DFT results

## tetragonal Ra2PuS6 (P42/nmc, #137)
r2SCAN+rVV10 results
volume: 26.9 A^3/atom

## Nd3Fe5O12 (Ia-3d)
r2SCAN+U results
volume: 12.6 A^3/atom
expt.: volume = 12.54 Å³/atom (298 K, diffraction)